First-principles data

formula, space group, theory, remark, result, lab value
K4Ge2Os2O11, R-3m, DFT-r2SCAN, -, largest local moment 1.01 μ_B; magnetic polarization J 0.00 T; energy of the lowest non-ferromagnetic order relative to the ferromagnetic state -243 meV per magnetic atom, -
Mn2LaSi2, I4/mmm, DFT-r2SCAN, -, largest local moment 3.53 μ_B; magnetic polarization J 0.00 T; abs(P(EF)) 0.0 %; energy of the lowest non-ferromagnetic order relative to the ferromagnetic state -127.2 meV per magnetic atom, "ordered moment 2.4 μB (for Mn, 2 K, neutron diffraction), saturation moment per atom 0.616 μB (ThCr2Si2 type, powder, 4.2 K, at 20 kOe, Faraday method)"
RuCrSr2O6, R-3, r2SCAN+U, -, largest local moment 2.25 μ_B; magnetic polarization J 0.00 T; energy of the lowest non-ferromagnetic order relative to the ferromagnetic state -235 meV per magnetic atom, -
EuLi2SiS4, I-42m, DFT-r2SCAN, the magnetic order is undecided, largest local moment 6.88 μ_B; magnetic polarization J 0.51 T; energy of the lowest non-ferromagnetic order relative to the ferromagnetic state 0.0 meV per magnetic atom, -
FeCoNiO4, P4122, r2SCAN+U, -, largest local moment 3.92 μ_B; magnetic polarization J 0.49 T; energy of the lowest non-ferromagnetic order relative to the ferromagnetic state -225 meV per magnetic atom, -
Cr4Na3F12, R-3, r2SCAN+U+rVV10, -, largest local moment 3.11 μ_B; magnetic polarization J 0.71 T; energy of the lowest non-ferromagnetic order relative to the ferromagnetic state 8 meV per magnetic atom, -
Tc2RbCsCl6, Fm-3m, DFT-r2SCAN, -, largest local moment 3.60 μ_B; magnetic polarization J 0.00 T; energy of the lowest non-ferromagnetic order relative to the ferromagnetic state -303 meV per magnetic atom, -
FeTh2Sb2, Pn-3m, DFT-r2SCAN, -, largest local moment 2.20 μ_B; magnetic polarization J 0.00 T; abs(P(EF)) 0.0 %; energy of the lowest non-ferromagnetic order relative to the ferromagnetic state -108 meV per magnetic atom, -
AuGdCe, Pnma, DFT-r2SCAN, -, largest local moment 7.19 μ_B; magnetic polarization J 0.00 T; abs(P(EF)) 0.0 %; energy of the lowest non-ferromagnetic order relative to the ferromagnetic state -8 meV per magnetic atom, -
CrMnKF6, F-43m, DFT-PBE, -, largest local moment 4.11 μ_B; magnetic polarization J 0.70 T; energy of the lowest non-ferromagnetic order relative to the ferromagnetic state 14 meV per magnetic atom, -
Al8Fe9Ce2, R-3m, DFT-PBE, -, largest local moment 2.25 μ_B; magnetic polarization J 0.65 T; abs(P(EF)) 60 %, -
Ni3OsO6, R3, r2SCAN+U, -, largest local moment 1.64 μ_B; magnetic polarization J 0.00 T; abs(P(EF)) 100 %, -
Ba2FeP2, Ibam, DFT-r2SCAN, the magnetic order is undecided, largest local moment 3.13 μ_B; magnetic polarization J 0.00 T; abs(P(EF)) 0.0 %; energy of the lowest non-ferromagnetic order relative to the ferromagnetic state -2 meV per magnetic atom, -
ZnMn2As2, P42/nmc, r2SCAN+rVV10, -, largest local moment 3.91 μ_B; magnetic polarization J 0.00 T; energy of the lowest non-ferromagnetic order relative to the ferromagnetic state -435 meV per magnetic atom, -
Tl8CoO, R-3m, DFT-r2SCAN, -, largest local moment 2.35 μ_B; magnetic polarization J 0.00 T; abs(P(EF)) 0.0 %; energy of the lowest non-ferromagnetic order relative to the ferromagnetic state -35 meV per magnetic atom, -
Ag2F9, P321, DFT-PBE, -, largest local moment 0.14 μ_B; magnetic polarization J 0.06 T; abs(P(EF)) 99 %; energy of the lowest non-ferromagnetic order relative to the ferromagnetic state 28 meV per magnetic atom, -
Fe2Ag7O2Cl9, I4/mmm, DFT-r2SCAN, -, largest local moment 3.71 μ_B; magnetic polarization J 0.00 T; abs(P(EF)) 0.0 %; energy of the lowest non-ferromagnetic order relative to the ferromagnetic state -161.8 meV per magnetic atom, -
CrFe2Ge, I4/mmm, DFT-PBE, -, largest local moment 1.46 μ_B; magnetic polarization J 0.00 T; abs(P(EF)) 0.0 %; energy of the lowest non-ferromagnetic order relative to the ferromagnetic state -20 meV per magnetic atom, -
EuAuAl, Pnma, DFT-r2SCAN, -, largest local moment 6.79 μ_B; magnetic polarization J 1.24 T; abs(P(EF)) 47 %; energy of the lowest non-ferromagnetic order relative to the ferromagnetic state 2 meV per magnetic atom, -
NiRbF4, I4/mcm, DFT-r2SCAN, the magnetic order is undecided, largest local moment 0.93 μ_B; magnetic polarization J 0.14 T; abs(P(EF)) 100 %; energy of the lowest non-ferromagnetic order relative to the ferromagnetic state 4 meV per magnetic atom, -
Fe4O5, Cmcm, DFT-r2SCAN, -, largest local moment 3.65 μ_B; magnetic polarization J 0.01 T; abs(P(EF)) 0.0 %; energy of the lowest non-ferromagnetic order relative to the ferromagnetic state -81 meV per magnetic atom, -
Fe4NiLiO8, R3m, r2SCAN+U, -, largest local moment 3.93 μ_B; magnetic polarization J 0.57 T; energy of the lowest non-ferromagnetic order relative to the ferromagnetic state -221 meV per magnetic atom, -
FeClF2, P4/mmm, r2SCAN+U, -, largest local moment 3.96 μ_B; magnetic polarization J 0.00 T; energy of the lowest non-ferromagnetic order relative to the ferromagnetic state -146 meV per magnetic atom, -
La2Re2O7, Fd-3m, DFT-r2SCAN, -, largest local moment 1.42 μ_B; magnetic polarization J 0.00 T; energy of the lowest non-ferromagnetic order relative to the ferromagnetic state -111 meV per magnetic atom, -